DFT results

| compound | space group | system | lab value | method | remark | result |
|---|---|---|---|---|---|---|
| Sr2SnTiO6 | Pmm2 | - | - | DFT (PBE) | - | D$_{calc}$ 5.516 g/cm3; mean nearest-neighbour (NN) spacing 2.109 Å; unit-cell edge length a 4.032 Å; b lattice parameter 8.014 Å; lattice parameter c 4.079 Å; average nearest-neighbor distance at the 8-coordinate Sr site 2.806 Å |
| galena (lead(II) sulfide) | No. 225 | -1.5% biaxial strain in the (001) plane | unstrained PbS (Fm-3m): band gap 0.41 eV (powder, diffuse reflectance) | GW (G0W0 from PBE) | - | computed band gap 0.7 eV |
| orthorhombic zirconium titanate (ZrTiO$_{4}$) | No. 65 | - | - | MACE-MPA-0 (machine-learned potential) | - | cell volume per atom 12 Å³/atom |
| cubic BST50 (BaSrTi$_{2}$O$_{6}$) | No. 225 | - | BaSrTi2O6 (alloy, Pm-3m): smallest direct gap 3.96 eV (film, optical transmittance) | r2SCANh | - | computed E$_{g}$ (direct) 3.072 eV |
| rhombohedral Ta$_{2}$LiKS$_{6}$ | No. 146 | - | - | DFT (PBE) | - | direction-averaged hole mass m$_{h}$ (harmonic mean) 1.083 mₑ |
| CaMgZn4As4 | P2/m | - | - | PET-MAD-S 1.6+D3(BJ) (machine-learned potential) | - | formation enthalpy -0.6 eV per atom |
| hexagonal SnKAs | No. 194 | - | - | SevenNet-l3i5 (machine-learned potential) | - | minimum optical phonon frequency ω$_{min}$ at the Γ point (imaginary modes negative) -67.28 cm^-1 |
| rhombohedral FeRuBi$_{2}$O$_{6}$ | No. 146 | +0.8% biaxial strain in the (0001) plane | - | DFT (PBE) | - | unit-cell edge length a 5.710 Å; lattice parameter c 13.68 Å; D$_{calc}$ 8.649 g/cm3; mean nearest-neighbour (NN) spacing 2.093 Å; min. Fe–1NN distance 1.994 Å; largest Fe–ligand distance in the first coordination shell 2.190 Å |
| orthorhombic CuMg$_{6}$Sb | No. 38 | - | - | DFT (PBEsol) | - | mean density of states in a window of roughly ±0.2 eV centred on E$_{F}$ 0.318 states/eV per atom |
| Ti₂MnAgF₁₁ | C2/m | - | - | PBE+U | - | largest on-site spin moment 4.680 μB |
| MAX-phase AlTi$_{2}$N | - | +1% biaxial strain in the (10-10) plane | - | DFT (r2SCAN) | - | mean density of states in a window of roughly ±0.2 eV centred on E$_{F}$ 0.457 states/eV per atom |
| rhombohedral NbTaLi$_{2}$O$_{6}$ | No. 146 | at 6 GPa | - | DFT (PBE) | doubtful | CBM effective mass 1.47 mₑ |
| GeSnO4 | Cmmm | -1.5% uniaxial strain along [010] | - | rigid-ion Morse (force field) | - | minimum optical phonon frequency ω$_{min}$ at the Γ point (imaginary modes negative) 174.8 cm^-1 |
| orthorhombic AlPbAgAs$_{2}$ | No. 47 | - | - | PET-OMat-S (machine-learned potential) | - | cell volume per atom 28 Å³/atom |
| tetragonal MoWPb$_{2}$O$_{8}$ | No. 82 | +3% biaxial strain in the (100) plane | - | optB88-vdW | - | computed E$_{g}$ (direct) 3.049 eV |
| TcN | F-43m | - | - | AM05 | doubtful: it includes the strain energy of another functional's geometry | relative energy E$_{rel}$ vs. the NiAs-type polymorph 74.90 meV per atom |
| platinum diselenide (PtSe$_{2}$) | - | ultrathin sheet, +0.5% uniaxial strain in its plane, at right angles to a shortest lattice vector | - | DFT (PBEsol) | - | minimum optical phonon frequency ω$_{min}$ at the Γ point (imaginary modes negative) 177.3 cm^-1 |
| orthorhombic VZrSi$_{2}$ | No. 71 | - | - | vdW-DF-cx | - | minimum optical phonon frequency ω$_{min}$ at the Γ point (imaginary modes negative) 97.31 cm^-1 |
| hexagonal V$_{3}$MnLi$_{2}$O$_{8}$ | No. 186 | +3% shear strain between [1-100] and [0001] | - | DFT (PBE) | - | magnetic moment 0.6 μ_B/atom |
| Rh2O3 | R-3c | - | Rh2O3 (III, Pbca): band gap 1.2 eV | WC | - | computed E$_{g}$ (direct) 0.852 eV |
| monoclinic hafnium trisulfide (HfS$_{3}$) | No. 11 | +4.5% biaxial strain in the (001) plane, other dimensions held | - | DFT-LDA | doubtful | direction-averaged hole mass m$_{h}$ (harmonic mean) 0.837 mₑ |
| hexagonal Ge$_{3}$Si | No. 186 | - | - | MACE-MPA-0 (machine-learned potential) | - | cell volume per atom 23 Å³/atom |
| orthorhombic GaInCu$_{2}$O$_{4}$ | No. 58 | +2% biaxial strain in the (100) plane, other dimensions held | - | BLYP | doubtful: the gap is so narrow that the bands may be crossed or inverted | computed band gap 0.1 eV |
| AgCu2Al | R-3m | at 4.5 GPa | - | DFT (r2SCAN) | - | unit-cell edge length a 4.205 Å; lattice parameter c 20.72 Å; D$_{calc}$ 8.227 g/cm3; mean nearest-neighbour (NN) spacing 2.510 Å; average nearest-neighbor distance at the 14-coordinate Al site 2.755 Å |
| LiPbGe | P63/mmc | - | - | AM05 | doubtful | mean density of states in a window of roughly ±0.2 eV centred on E$_{F}$ 0.412 states/eV per atom |
| BaTi2HfO6 | P4/mmm | at 4 GPa | - | revTPSS | - | mean density of states in a window of roughly ±0.2 eV centred on E$_{F}$ 0.453 states/eV per atom |
| hexagonal Co$_{4}$NbTa | No. 187 | - | - | DFT (PBE) | doubtful: it includes the strain energy of another functional's geometry | formation enthalpy -0.2 eV per atom |
| 6H-SiC | P63mc | - | volume 10.36 Å³/atom (6-layer polytype, diffraction) | SevenNet-0+D3(BJ) (machine-learned potential) | - | cell volume per atom 10 Å³/atom |
| tetragonal NbTiSr$_{2}$O$_{6}$ | No. 123 | +1.2% biaxial strain in the (110) plane | - | DFT (PBEsol) | - | unit-cell edge length a 5.609 Å; lattice parameter c 4.018 Å; D$_{calc}$ 5.412 g/cm3; mean nearest-neighbour (NN) spacing 2.146 Å; min. Ti–1NN distance 1.955 Å; largest Ti–ligand distance in the first coordination shell 2.009 Å |
| VW3 | Cmmm | - | - | DFT (PBEsol) | - | S-wave velocity of the polycrystalline material 2.772 km s⁻¹; Debye temperature from elastic constants 373.9 K |
| tetragonal LiNaB$_{2}$O$_{4}$ | No. 82 | -3.6% uniaxial strain along [110] | - | DFT (PBE) | - | lattice parameter c 19.76 Å; D$_{calc}$ 2.989 g/cm3; mean nearest-neighbour (NN) spacing 1.648 Å; min. Li–1NN distance 2.043 Å; largest Li–ligand distance in the first coordination shell 2.133 Å; ⟨ε$_{⊥}$⟩ 1.237 % |
| monoclinic In$_{3}$SbSe$_{3}$Te$_{3}$ | No. 6 | - | - | r2SCAN+rVV10 | - | cell volume per atom 29 Å³/atom |